DFT results

compound & space group & case & theory & volume [Å³/atom] & measured \\
\hline
BeF3O2P & I212121 & - & DFT-PBE & 17.5 & - \\
Cu3Mn5O12 & Immm & - & DFT (r2SCAN) & 9.2 & - \\
AgC2Li & P-6m2 & - & DFT (r2SCAN) & 16.4 & - \\
CoO6V2 & P21/c & - & DFT (r2SCAN) & 9.9 & CoO6V2 (C2): volume 11.12 Å³/atom (diffraction) \\
double perovskite Cs2NaScBr6 & Fm-3m & - & hybrid DFT (HSE06) & 35.1 & - \\
BaF2O5Ru2 & C2 & - & DFT (r2SCAN) & 13.8 & - \\
CLa2NiSr6 & P-3m1 & spin-paired calculation & DFT (r2SCAN) & 41.0 & - \\
B4Ni2TiW3 & Pmm2 & - & DFT (r2SCAN) & 10.2 & - \\
MnCrO3 & P-1 & - & r2SCAN+U & 10.0 & - \\
MnRhBi & F-43m & - & DFT (r2SCAN) & 20.4 & - \\
Th6InAlC2 & Fm-3m & - & DFT (r2SCAN) & 26.1 & - \\
AsHMnO3 & P21 & - & r2SCAN+U & 13.8 & - \\